{"compound": "YSc2In3N6", "space_group": "Cm, monoclinic", "method": "r2SCAN", "average electron effective mass [m_e]": 0.17}
{"compound": "Ag2Ga2SSe3", "space_group": "P3m1, trigonal", "method": "PBE+D3(BJ)", "ΔE_f [eV atom⁻¹]": -0.07}
{"compound": "Y2InGaO6", "space_group": "P-6m2", "method": "PBEsol", "m_h* (harmonic average over directions) [m_e]": 1.156}
{"compound": "CuS2", "space_group": "P63/mmc, hexagonal", "method": "LDA", "calculated band gap [eV]": 0.00, "experimental value": "CuS2 (Pa-3): band gap = 0 eV (a metal, no gap)"}
{"compound": "BN", "space_group": "Fmm2", "system": "+2% uniaxial strain along [010]", "method": "HSE06@PBE", "calculated direct band gap [eV]": 5.925, "experimental value": "BN (hexagonal (layered), P63/mmc): smallest direct gap = 6.42 eV (film, 300 K, photocurrent excitation spectroscopy)"}
{"compound": "wurtzite AlN", "space_group": "P63mc", "system": "-0.8% biaxial strain in the (0001) plane", "method": "LDA", "frequency of the lowest Γ-point optical mode (negative values denote imaginary frequencies) [cm^-1]": 234.8}
{"compound": "ordered GaTe0.75Se0.25", "space_group": "P3m1, trigonal", "system": "+3% uniaxial strain along [0001], other dimensions held", "method": "r²SCAN+D3(BJ)", "m_h* (harmonic average over directions) [m_e]": 0.340}
{"compound": "HfSn2SiO8", "space_group": "Cmmm, orthorhombic", "system": "+1.5% biaxial strain in the (001) plane", "method": "revTPSS", "average electron effective mass [m_e]": 0.27}
{"compound": "BaCaHf2O6", "space_group": "Fm-3m, cubic", "method": "PBEsol+U", "G_H [GPa]": 101.6, "Hill-averaged Young's modulus [GPa]": 254.5, "elastic tensor component C11 [GPa]": 358.7, "elastic tensor component C12 [GPa]": 77.72, "elastic tensor component C44 [GPa]": 81.58}
{"compound": "HfVN2", "space_group": "P-6m2", "method": "PBEsol", "remark": "doubtful: it includes the strain energy of another functional's geometry", "ΔE_f [eV atom⁻¹]": -1.64}
{"compound": "MgTe", "space_group": "P63mc", "system": "at 4.5 GPa", "method": "PET-OMat-S (machine-learned potential)", "cell volume per atom [A^3/atom]": 31.1}
{"compound": "ordered Sn0.3125Ge0.0625Si0.625", "space_group": "P2, monoclinic", "method": "mBJ", "calculated direct band gap [eV]": 0.482}
{"compound": "Zn2PCl", "space_group": "P3m1, trigonal", "method": "r2SCAN", "ΔE_f [eV atom⁻¹]": -0.57}
{"compound": "GeSSe", "system": "nanosheet, -1.6% biaxial strain in its plane", "method": "HSE06", "remark": "doubtful: the step to a band edge, which was taken from another method's bands, may not hold here", "calculated band gap [eV]": 0.53}
{"compound": "B20 CoSi", "space_group": "P213, cubic", "method": "PBEsol", "lattice constant a [Å]": 4.383, "mass density [g/cm3]": 6.864, "average distance from each atom to its closest neighbor [Å]": 2.296, "experimental value": "a = 4.442 Å (cubic B20, 300 K, powder x-ray diffraction), density = 6.56 g/cm³ (300 K)"}
{"compound": "VAsO5", "space_group": "P-1, triclinic", "system": "+2% biaxial strain in the (001) plane", "method": "vdW-DF2", "calculated direct band gap [eV]": 1.230}
{"compound": "TiHfO4", "space_group": "Pnc2", "method": "PBE", "cell volume per atom [A^3/atom]": 11.6}
{"compound": "MnReS4", "space_group": "P2/m, monoclinic", "method": "PET-OMat-S (machine-learned potential)", "cell volume per atom [A^3/atom]": 15.2}
{"compound": "InGaSc2N4", "space_group": "P-42m", "method": "SevenNet-l3i5+D3(BJ) (machine-learned potential)", "ΔE_f [eV atom⁻¹]": -0.99}
{"compound": "MnP-type PtSi", "system": "-1.5% biaxial strain in the (001) plane", "method": "AM05", "density of states N(E) averaged over approximately E_F ± 0.2 eV [states/eV per atom]": 0.253}
{"compound": "Ge3S4Se2", "space_group": "P-3m1", "method": "PBE+D3(BJ)", "mass density [g/cm3]": 4.583, "average distance from each atom to its closest neighbor [Å]": 2.457, "lattice constant a [Å]": 3.470, "cell length c [Å]": 17.51, "average distance from the Ge site to its 6 nearest neighbors [Å]": 2.468}
{"compound": "cubic spinel Zn2SiO4", "method": "rigid-ion Morse (force field)", "cell volume per atom [A^3/atom]": 9.4, "experimental value": "Zn2SiO4 (R-3): volume = 12.42 Å³/atom (diffraction)"}
{"compound": "MoTe2", "system": "sheet, -2.4% biaxial strain in its plane", "method": "PBE", "average distance from each atom to its closest neighbor [Å]": 2.715, "separation of the outermost nuclei along the surface normal [Å]": 3.678, "shortest center-to-vertex distance in the Te coordination polyhedron [Å]": 2.715, "maximum first-shell bond length around tellurium [Å]": 2.715}
{"compound": "SrMg2SnH8", "space_group": "P-3m1, trigonal", "method": "HSE03", "calculated direct band gap [eV]": 2.570}
{"compound": "B20 MnSi", "method": "LDA", "density of states N(E) averaged over approximately E_F ± 0.2 eV [states/eV per atom]": 0.987, "degree of spin polarisation around E_F [%]": -4.84, "largest on-site spin moment [Bohr magnetons]": 0.522, "experimental value": "ordered moment = 0.4 μB (B20, for Mn, approximate, helical ordered state)"}
{"compound": "In2B2N3P", "space_group": "P3m1, trigonal", "system": "on the lattice of Ga2B2N3P", "method": "r²SCAN+rVV10", "density of states N(E) averaged over approximately E_F ± 0.2 eV [states/eV per atom]": 0.263}
{"compound": "Ti2MnIr", "space_group": "P4/mmm, tetragonal", "method": "PET-OMat-S (machine-learned potential)", "remark": "without LO-TO splitting", "highest Γ-point phonon frequency [cm^-1]": 379}
{"compound": "B2 HfCo", "method": "LDA", "remark": "doubtful", "cell volume per atom [A^3/atom]": 14.6, "experimental value": "volume = 15.84 Å³/atom (diffraction)"}
{"compound": "WRe", "space_group": "Cmmm, orthorhombic", "system": "-2% biaxial strain in the (100) plane", "method": "PBE", "remark": "doubtful: differences from other cells or methods may come from unequal k-meshes, smearings or other settings", "frequency of the lowest Γ-point optical mode (negative values denote imaginary frequencies) [cm^-1]": 105.2}
{"compound": "HfZrO4", "space_group": "R-3m", "system": "at 1.5 GPa", "method": "PBEsol", "average electron effective mass [m_e]": 0.82}
{"compound": "chalcopyrite CdGeP2", "method": "PBE+U", "cell volume per atom [A^3/atom]": 23.2, "experimental value": "volume = 22.15 Å³/atom (diffraction)"}
{"compound": "K2SnCl6", "space_group": "Fm-3m", "system": "+1.2% uniaxial strain along [110]", "method": "LDA", "cell volume per atom [A^3/atom]": 24.9, "experimental value": "unstrained K2SnCl6 (Fm-3m): volume = 27.45 Å³/atom (diffraction)"}